First-principles data

According to DFT-PBEsol, HfTiTa2Si8 in Cm has a volume of 14.8 Å³/atom.

According to PW91, Sn$_2$Se$_3$S in R-3m, rhombohedral (remark: doubtful: it includes the strain energy of another functional's geometry) has a formation energy of -0.35 eV/atom.

At the DFT (r2SCAN) level, O-site N (6-fold site) in Sr$_2$ZrRuO$_6$ in I4/m, tetragonal (x_N = 16.7%) shows a lattice constant a of 5.653 Å, a mean distance from the doped site to its 2 nearest neighbours of 2.028 Å and a change in volume per atom of 0.935 %.

At the PBEsol+D3 level, the (110) surface of CuInTe2 in I-42d (4.5 Å film) shows a surface energy of 0.54 J/m2.

At the DFT (r2SCAN) level, V2MoRu in Fm-3m (remark: doubtful) shows a mean Fermi velocity of 3.064 10⁵ m/s.

According to DFT-PBEsol, Nb$_2$Se$_8$I in I422, tetragonal has a formation energy of -0.61 eV/atom.

At the DFT (r2SCAN) level, Pt8Ge3Si5 in Pm shows a density of states within about 0.4 eV of the Fermi level of 0.252 states/eV per atom.

According to DFT (LDA), a sheet of SnGeSb$_4$Se$_8$ in C2/m, monoclinic (1 monolayer) (remark: doubtful: it includes the strain energy of another functional's geometry) has a formation energy of -0.21 eV/atom.

Experimentally, GeO2 (P3221) has a formation enthalpy of -550 kJ/mol (298 K, thermochemical tables). According to LAK, quartz-type GeO$_2$ (remark: doubtful: it includes the strain energy of another functional's geometry) has a formation energy of -1.80 eV/atom.

Experimentally, SnS2 (P-3m1) has an ionisation energy of 6.54 eV. According to DFT-PBEsol, the (110) surface of SnS2 in I-42d (11.7 Å film) has an ionization potential of 6.46 eV.

At the HSE06@PBE level, CsKH$_2$F$_4$ in I422, tetragonal shows a theoretical band gap of 8.62 eV.

At the SevenNet-l3i5+D3(BJ) (machine-learned potential) level, Cs$_2$CdSe$_2$O$_6$ in R-3m, rhombohedral shows a formation energy of -1.34 eV/atom.

At the PET-OMat-S (machine-learned potential) level, CsRbPbSnCl$_6$ in P2/m, monoclinic (remark: doubtful: the cell and its end members may not have kept one structure) shows an energy of mixing from Cs2PbSnCl6 and Rb2PbSnCl6 in the P4/m structure of 1.448 meV/atom.

At the DFT-PBE level, NaLiTaNbO$_6$ in R3, rhombohedral shows a hole mass (harmonic mean over directions) of 2.734 m_e and an energy of mixing from NaLiNb2O6 and NaLiTa2O6 in the R3 structure of 2.529 meV/atom.

At the DFT (LDA) level, a sheet of rhombohedral MoS$_2$ (number of layers: 4) shows a cleavage energy of 0.21 J/m2.

At the DFT-PBE level, SrCaZr2Nb4O16 in C2 shows a hole mass (harmonic mean over directions) of 1.905 m_e and an energy of mixing from CaZrNb2O8 and SrZrNb2O8 in the C2 structure of 1.520 meV/atom.

At the DFT-PBE level, a neutral Ag-on-As antisite defect (next to 6 Ag and 3 Na) in Na$_3$Sc$_3$Ag$_6$As$_4$P$_2$ in P321, trigonal (supercell of 36 atoms) shows a mean outward shift of the defect site's first shell of neighbours of 0.049 Å and a largest shift of a host atom of 0.083 Å.

According to DFT-PBE, the neutral Hf vacancy in a sheet of HfZrPtS$_6$ (36-atom cell, μ$_i$ = μ$_i$(pure element)) has a formation energy of 8.57 eV.

According to DFT-PBEsol, CoNiGe$_2$ in Pmc2$_1$, orthorhombic has a theoretical band gap of 0.00 eV.

At the PBE+D3(BJ) level, AlInGaSe$_2$S in Cm, monoclinic shows a hole mass (harmonic mean over directions) of 0.352 m_e and an energy of mixing from In2GaSe2S and Al2GaSe2S in the Cm structure of -19.02 meV/atom.

According to PET-OMat-S (machine-learned potential), YInSc$_3$AlN$_6$ in Cm, monoclinic has a shear modulus (Hill average) of 105.1 GPa, a Young's modulus (Hill average) of 259.8 GPa, a highest zone-centre vibration of the computed cell of 621.6 cm⁻¹, an energy of mixing from Y2Sc3AlN6 and In2Sc3AlN6 in the Cm structure of -9.600 meV/atom, a Poisson's ratio (Hill average) of 0.236 and a longitudinal speed of sound in a polycrystal of 7.641 km/s.

According to DFT-PBE, a (010)-oriented surface of CdZnSe$_2$ in Cm, monoclinic (film 10.3 angstroms in thickness) (remark: doubtful: it includes the strain energy of another functional's geometry) has a surface energy of 0.22 J/m2.

According to DFT (LDA), Sr-site La in Li$_2$Sr in Fd-3m, cubic (1/16 substitution) (remark: doubtful: it includes the strain energy of another functional's geometry) has a substitution energy of 0.57 eV.

According to DFT-PBE, Ga$_3$AlP$_2$As$_2$ in Pm, monoclinic has a mean distance from Ga to its 4 nearest neighbours of 2.434 Å.